Simulation summary

[PBE+U] CuCr2Se2O10 in C2/m: volume = 16 Å³/atom
[SevenNet-l3i5 (machine-learned potential)] NiAs-type chromium antimonide in P63/mmc, P = 10 GPa: volume = 19 Å³/atom [observed: CrSb (P63/mmc) at ambient pressure: volume 19.88 Å³/atom (diffraction)]
[MACE-MPA-0 (machine-learned potential)] PtPd2NiSi4 in Pm, [010] axis strained uniaxially by +2.25%: volume = 14 Å³/atom
[DFT (PBE)] La3MnNi2Si7 in Amm2: volume = 18 Å³/atom
[DFT-LDA] Ni4In3Si3 in Pm: volume = 15 Å³/atom
[SevenNet-0 (machine-learned potential)] Ag2CuSn in Pm, (001) biaxial strain, ε = -1.2%: volume = 18 Å³/atom
[SevenNet-l3i5 (machine-learned potential)] ScTaO4 in Cmc21: volume = 13 Å³/atom
[DFT (PBE)] Co7Cu3 in P3m1: volume = 11 Å³/atom
[MACE-MPA-0 (machine-learned potential)] Mg2GeSiO6 in R3: volume = 10 Å³/atom
[PET-MAD-S 1.6 (machine-learned potential)] Cs2Ag2TiTe4 in P42/mcm: volume = 36 Å³/atom
[PBEsol+U] tetragonal copper cadmium germanium selenide, (001) biaxial strain, ε = -3.6%: volume = 22 Å³/atom
[optB88-vdW] MgZn5O6 in R3, at 4 GPa: volume = 12 Å³/atom
[rev-vdW-DF2] Mo4SSeTe6 in P3m1, (0001) biaxial strain, ε = +1.6%: volume = 24 Å³/atom
[DFT (PBEsol)] Ag3In4Bi in Pm: volume = 23 Å³/atom
[PET-OMat-S (machine-learned potential)] TlGa2Sb3 in I-4m2: volume = 33 Å³/atom
[DFT (PBEsol)] SnGe2Si2 in Cm, (001) biaxial strain, ε = +1%: volume = 24 Å³/atom
[MACE-MPA-0 (machine-learned potential)] Cd7Sn in P4/mmm: volume = 24 Å³/atom
[WC] half-Heusler ScNiBi: volume = 20 Å³/atom
[DFT (PBE)] Mg10PdNi3 in P63/mmc: volume = 18 Å³/atom
[DFT (PBE)] Ca2MgZn3O6 in R3, -3% biaxial strain in the (0001) plane: volume = 13 Å³/atom
[PBE+U] SrCa3Cr4O12 in Pm: volume = 11 Å³/atom
[PET-OMat-S (machine-learned potential)] LaTi2BiO6 in R32: volume = 12 Å³/atom
[PET-OMAD-S (machine-learned potential)] K3ClBr2 in P-6m2, P-6m2 order with 19% unlike pairs: volume = 34 Å³/atom
[PET-MAD-S 1.6 (machine-learned potential)] TiVCo2Si2 in Pmn21: volume = 12 Å³/atom